rhombohedral CdGe2As2 (R-3m) was studied in rVV10, where its atomic volume equals 22.7 Å³/atom.
Within HSEsol+SOC, CsKO2Cl (Cm) is found to have an atomic volume of 26.5 Å³/atom.
rhombohedral LaAuO2 (R-3m) (+1.5% equibiaxial strain in (0001)) was studied in DFT-PBEsol, where its atomic volume equals 19.3 Å³/atom.
Within DFT-r2SCAN, hexagonal Cu6ZnGa (P-6m2) is found to have an atomic volume of 12.0 Å³/atom.
tetragonal GaAl2BN4 (I-42m) (-2% equibiaxial strain in (001)) was studied in DFT-r2SCAN, where its atomic volume equals 9.2 Å³/atom.
Sn2Ge2SSe3 (R3m) (-1.5% uniaxial strain along [11-20]) was studied in MACE-MPA-0 (machine-learned potential), where its atomic volume equals 25.2 Å³/atom.
MgHg3RhNi (C2/m) (at 12 GPa) was studied in BLYP, where its atomic volume equals 19.5 Å³/atom.
cubic La2AuCu (Fm-3m) was studied in MACE-MPA-0 (machine-learned potential), where its atomic volume equals 26.0 Å³/atom.
Within DFT-HSE06, 2H-InAs is found to have an atomic volume of 28.5 Å³/atom. When InAs (F-43m) is measured, the volume is 27.79 Å³/atom (diffraction).
Within PET-OMAD-S (machine-learned potential), NbAl (Cmmm) is found to have an atomic volume of 16.4 Å³/atom.
tetragonal Sr2Mn3As2O2 (I-4m2) was studied in HISS, where its atomic volume equals 18.6 Å³/atom.
tetragonal Zr5ScRu2Pt4 (I4mm) was studied in SG4, where its atomic volume equals 17.6 Å³/atom.
Within PET-MAD-S 1.6+D3(BJ) (machine-learned potential), tetragonal BeCdSi2As4 (I-4) is found to have an atomic volume of 21.0 Å³/atom.
tetragonal Y6InAgZn4 (I4/mmm) was studied in MACE-MPA-0 (machine-learned potential), where its atomic volume equals 23.8 Å³/atom.
K2AuBrCl3 (Amm2) was studied in HSEsol, where its atomic volume equals 29.9 Å³/atom.
orthorhombic Al3B2As5 (Imm2) was studied in PET-MAD-S 1.6 (machine-learned potential), where its atomic volume equals 19.0 Å³/atom.
Within DFT-PBEsol, orthorhombic KBa2BiO5 (Immm) (-2% equibiaxial strain in (010)) is found to have an atomic volume of 18.1 Å³/atom.
Within DFT-PBEsol, rhombohedral MgHgO2 (R-3m) (P = 4 GPa) is found to have an atomic volume of 12.8 Å³/atom.
Within DFT-r2SCAN, cubic CaYRh2 (Fm-3m) is found to have an atomic volume of 19.6 Å³/atom.
trigonal Cd2ZnSeTe2 (P3m1) was studied in revTPSS, where its atomic volume equals 30.5 Å³/atom.
rhombohedral BeZn3STe3 (R3m) was studied in HISS, where its atomic volume equals 24.6 Å³/atom.
hexagonal ZrNi2Al (P6_3/mmc) was studied in DFT-r2SCAN, where its atomic volume equals 14.5 Å³/atom.
Within DFT-PBEsol, tetragonal CoPdCu2N (P4/mmm) (-4.5% equibiaxial strain in (001)) is found to have an atomic volume of 10.4 Å³/atom.
Ge3Sn (P-3m1) was studied in TPSS, where its atomic volume equals 26.6 Å³/atom.
MoAlO4 (Cmmm) was studied in MS0, where its atomic volume equals 9.9 Å³/atom.
MgIn2Te4 (I4/m) was studied in DFT (LDA), where its atomic volume equals 32.4 Å³/atom.
rhombohedral Mg3Cd2Se5 (R-3m) was studied in SOGGA, where its atomic volume equals 20.9 Å³/atom.
Within DFT-PBEsol, InGaNAs (R3m) (-1% biaxial strain in the (0001) plane) is found to have an atomic volume of 18.7 Å³/atom.
PtN2O2 (R-3m) was studied in HSE06+D3, where its atomic volume equals 13.8 Å³/atom.
rocksalt ZrC (+1% uniaxial deformation along [111]) was studied in SG4, where its atomic volume equals 12.8 Å³/atom. Experiment gives unstrained ZrC (Fm-3m) a volume of 12.98 Å³/atom (298 K, diffraction).
Within SevenNet-l3i5+D3(BJ) (machine-learned potential), rhombohedral LaScIn2O6 (R-3) (+1.6% uniaxial deformation along [11-20]) is found to have an atomic volume of 15.3 Å³/atom.
Within PET-MAD-S 1.6 (machine-learned potential), monoclinic OsRuAs4 (P2/m) is found to have an atomic volume of 17.1 Å³/atom.